Sn9Si7 (space group P3m1), +0.75% biaxial strain in the (0001) plane / MACE-MPA-0 (machine-learned potential) / strain-induced change in total energy 0.852 meV atom⁻¹ / average in-plane stress (σxx + σyy)/2 (tensile > 0) 0.632 GPa
Ru2Sn3Pb (space group Fmm2) / r2SCAN meta-GGA / volume 20.1 Å³ per atom
alpha-iron, +2% biaxial strain in the (110) plane / DFT-LDA / volume 10.7 Å³ per atom; vs experiment: unstrained Fe (Im-3m): volume 11.73 Å³/atom (diffraction)
MnS2 (space group P63mc), -3.6% biaxial strain in the (0001) plane, other dimensions held / PBEsol+DMFT / maximum long-time d-shell magnetic moment in the paramagnetic phase 2.599 μ_B / maximum instantaneous local moment of a d shell 2.947 μ_B
SrMnTeO6 (space group P312) / SevenNet-0 (machine-learned potential) / elastic modulus C44 33.39 GPa / Poisson's ratio (Voigt–Reuss–Hill average) 0.301 / polycrystalline longitudinal sound velocity 5.319 km s⁻¹ / transverse wave speed cT in a polycrystalline solid 2.837 km s⁻¹ / Debye temperature ΘD from the average sound velocity 391.2 K
Pb4MnSe2Te3 (space group I4mm) / r²SCAN+rVV10 (remark: not the ground state) / largest on-site spin moment 4.586 μ_B
CsLaGe2O6 (space group P4/mmm) / SevenNet-0 (machine-learned potential) / elastic modulus C44 107.5 GPa / Poisson's ratio (Voigt–Reuss–Hill average) 0.243 / polycrystalline longitudinal sound velocity 6.140 km s⁻¹ / transverse wave speed cT in a polycrystalline solid 3.577 km s⁻¹ / Debye temperature ΘD from the average sound velocity 512.2 K
CaCu2ZrS4 (space group I222), at 3 GPa / PET-OMat-S (machine-learned potential) / volume 19.5 Å³ per atom